DFT results

At the PBEsol level, Al2As3B (P3m1) shows a cell parameter a of 3.804 angstrom and a c-axis length of 9.496 angstrom.
According to PET-OMat-S (machine-learned potential), a neutral B interstitial in YRh2 (Fd-3m) (24-atom cell, Rh-rich) has a formation energy E_f of 1.17 eV.
At the PBE level, the (100) surface plane of IrNiSi2 (iridium nickel silicide) (Pmn2_1) (5.2 Å thick film) shows a γ_surf of 1.91 J/m².
At the MACE-MPA-0+D3(BJ) (machine-learned potential) level, cubic perovskite O3SnSr shows a V/N of 13.6 Å3/atom. As measured, O3SnSr (Pnma) has a volume of 13.13 Å³/atom (diffraction).
According to PBEsol, FeW7Ni2 (Amm2) has a total magnetic moment per atom of 0.20 μB per atom.
At the r²SCAN level, neutral antisite tellurium on the nickel sublattice in NiAs-type NiTe (+0.5% biaxial strain in the (0001) plane, 32-atom supercell) shows a near-Fermi-level density of states (DOS, window half-width ≈ 0.4 eV) of 0.607 states/eV per atom.
At the PBE level, the (100) surface plane of PtPdSi2 (platinum palladium silicide) (Pmn2_1) (5.3 Å thick film) shows an average nearest-neighbor distance of 2.401 angstrom, a film thickness (nucleus to nucleus) of 3.367 angstrom and a separation of the closest pair of atoms of 2.383 angstrom.
According to PBEsol, the (0001) surface plane of omega-Zr (11.4 Å thick film) has a near-Fermi-level density of states (DOS, window half-width ≈ 0.2 eV) of 1.217 states/eV per atom.